MACE-MPA-0 (machine-learned potential) gives Pb₅CdS₅Se (P3m1) (uniaxial [0001] strain of +1%) a mean atomic volume of 26.7 Å3/atom.

DFT-r2SCAN gives TiCuB (Cmcm) a lowest zone-center optical phonon frequency (negative if imaginary) of 184.2 cm^-1.

optB88-vdW gives MgLaPd₂Al (I-4m2) an electronic DOS in a window of about ±0.2 eV centered on the Fermi energy of 0.578 states/eV per atom.

PET-OMAD-S (machine-learned potential) gives CaIn₂O₄ (Cmcm) a K0 of 142 GPa.

PBEsol+SOC gives Fe₂Co (Fd-3m) a theoretical bandgap energy of 0.00 eV.

DFT-r2SCAN gives TaPd (P4/nmm) (+1.6% uniaxial strain along [100]) (remark: without LO-TO splitting) a highest Γ-point phonon frequency of 195 cm^-1.

DD-RSH-CAM predicts that Na₂CdGeSeS₃ (Cm) has a theoretical bandgap energy of 3.65 eV.

HSE03 gives Hf₂TiZrN₄ (P2/m) (lattice parameters set to Hf₂TiNbN₄ values) a theoretical bandgap energy of 0.00 eV.

DFT-r2SCAN gives BeMn₃Se₄ (R3m) (remark: not the ground state) a largest atomic spin magnetic moment of 4.526 μ_B.

N12-SX predicts that RbK₃Na₂As₂ (P3m1) (uniaxial [11-20] strain of -3%) has a theoretical Eg^dir of 0.643 eV, a total energy per atom referenced to zero strain of 3.249 meV atom⁻¹ and a uniaxial stress (+ tensile, − compressive) of -1.036 GPa.

PET-OMAD-S+D3(BJ) (machine-learned potential) predicts that TaOCl₂Br (C2/m) (remark: without LO-TO splitting) has a highest Γ-point phonon frequency of 517 cm^-1.

DFT-PBEsol predicts that BaHSBr (P6₃mc) has a mean atomic volume of 28.5 Å3/atom.

DFT-PBEsol gives ScInS2 (R-3m) an arithmetic mean of the Voigt and Reuss shear moduli of 31.52 GPa, an E_Hill of 79.26 GPa, an elastic stiffness constant C11 of 99.71 GPa, an elastic stiffness constant C12 of 26.43 GPa and an elastic stiffness constant C13 of 32.02 GPa.

DFT-r2SCAN gives Cu3As (Pm-3m) a formation energy per atom of 0.47 eV per atom. Experiment gives Cu3As (phase not stated) a formation enthalpy of -11.7 kJ/mol (298 K).

DFT-PBEsol predicts that Ca₂AuO₂Br (R-3m) has an arithmetic mean of the Voigt and Reuss shear moduli of 22.67 GPa, an E_Hill of 60.67 GPa, an elastic stiffness constant C11 of 99.14 GPa, an elastic stiffness constant C12 of 51.03 GPa and an elastic stiffness constant C13 of 37.60 GPa.

DFT-r2SCAN gives Sr₄Sb₂O (I4mm) a static relative permittivity of 23.6.

DFT-HSE06 predicts that Mg₂Cd₂HgTe₅ (R3m) (at 4.5 GPa) has a theoretical Eg^dir of 1.575 eV.

DFT-HSE06 predicts that RbOsF6 (R-3) has a density of 4.624 g/cm^3, a mean nearest-neighbor separation of 2.024 Å, a lattice parameter a of 7.837 Å, a lattice parameter c of 7.893 Å and an average distance from the Rb site to its 12 nearest neighbors of 3.127 Å. In the lab, it shows a = 7.64 Å (powder X-ray diffraction).

GW (G0W0@HSE06) predicts that CsLiMgS₂ (C2/m) has a theoretical Eg^dir of 5.220 eV.

DFT-HSE06 predicts that delafossite CuInO2 (R-3m) (+1.5% uniaxial strain along [11-20]) has a theoretical Eg^dir of 2.620 eV, a total energy per atom referenced to zero strain of 1.381 meV atom⁻¹ and a uniaxial stress (+ tensile, − compressive) of 2.141 GPa.

rVV10 gives TiSi₅Mo₂Ru₄ (I4/mmm) an electronic DOS in a window of about ±0.4 eV centered on the Fermi energy of 0.520 states/eV per atom.

DD-RSH-CAM gives GaSF (R3m) (at 4 GPa) a theoretical Eg^dir of 5.876 eV.

MACE-MPA-0 (machine-learned potential) gives AgCuAl₆ (P4/mmm) a mean atomic volume of 15.9 Å3/atom.

SOGGA11 predicts that LaCa (R-3m) has a resistivity–mean free path product in the basal plane of 11.47 10⁻¹⁶ Ω m² and a ρ0 × λ (∥ c) of 13.89 10⁻¹⁶ Ω m².